{"compound": "Zn2RbBO3Cl2", "space_group": "No. 155", "system": "under 6 GPa pressure", "method": "r2SCAN+D4", "remark": "without LO-TO splitting", "highest phonon wavenumber at q = 0 (without LO–TO splitting) [cm-1]": 1291}
{"compound": "Sc-Cu-Pd compound Sc2CuPd", "space_group": "No. 225", "system": "with the lattice vectors of Sc2PtPd", "method": "DFT-HSE06", "remark": "without LO-TO splitting", "highest phonon wavenumber at q = 0 (without LO–TO splitting) [cm-1]": 244}
{"compound": "Zr-Zn-Cu compound ZrZnCu4", "space_group": "No. 216", "system": "with the lattice vectors of ZrAuCu4", "method": "DFT-HSE06", "remark": "without LO-TO splitting", "highest phonon wavenumber at q = 0 (without LO–TO splitting) [cm-1]": 322}
{"compound": "Zn4CdS3Te2", "space_group": "No. 160", "system": "under 4 GPa pressure", "method": "HSE12s", "remark": "without LO-TO splitting", "highest phonon wavenumber at q = 0 (without LO–TO splitting) [cm-1]": 358}
{"compound": "BaSbO3", "space_group": "No. 12", "system": "with the lattice vectors of BaBiO3", "measured": "unstrained BaSbO3 (breathing-distorted cubic perovskite, Fm-3m): highest zone-centre phonon 672 cm⁻¹ (powder, Raman scattering)", "method": "DFT-PBEsol", "remark": "without LO-TO splitting", "highest phonon wavenumber at q = 0 (without LO–TO splitting) [cm-1]": 514}
{"compound": "Rh-Al compound Rh5Al3", "space_group": "No. 65", "method": "DFT-HSE06", "remark": "without LO-TO splitting", "highest phonon wavenumber at q = 0 (without LO–TO splitting) [cm-1]": 375}
{"compound": "ordered Sn0.5Ge2.5C", "space_group": "No. 35", "method": "DFT-PBEsol", "remark": "without LO-TO splitting", "highest phonon wavenumber at q = 0 (without LO–TO splitting) [cm-1]": 531}
{"compound": "Pt-Cu-Al compound Pt3CuAl2", "space_group": "No. 156", "method": "PET-MAD-S 1.6 (machine-learned potential)", "remark": "without LO-TO splitting", "highest phonon wavenumber at q = 0 (without LO–TO splitting) [cm-1]": 424}
{"compound": "Hf-Au-Cu compound HfAuCu4", "space_group": "No. 216", "method": "DFT-r2SCAN", "remark": "without LO-TO splitting", "highest phonon wavenumber at q = 0 (without LO–TO splitting) [cm-1]": 339}
{"compound": "ZrSrSO6", "space_group": "No. 149", "system": "[11-20]–[0001] shear strain: +1.2%", "method": "DFT-r2SCAN", "remark": "without LO-TO splitting", "highest phonon wavenumber at q = 0 (without LO–TO splitting) [cm-1]": 753}
{"compound": "strontium chromium carbide SrCr2C2", "space_group": "No. 139", "system": "(001) biaxial strain, ε = -0.5%", "method": "DFT-HSE06", "remark": "without LO-TO splitting", "highest phonon wavenumber at q = 0 (without LO–TO splitting) [cm-1]": 583}
{"compound": "GaAgSe2O8", "space_group": "No. 12", "system": "(001) biaxial strain, ε = -3%", "method": "DFT-r2SCAN", "remark": "without LO-TO splitting", "highest phonon wavenumber at q = 0 (without LO–TO splitting) [cm-1]": 967}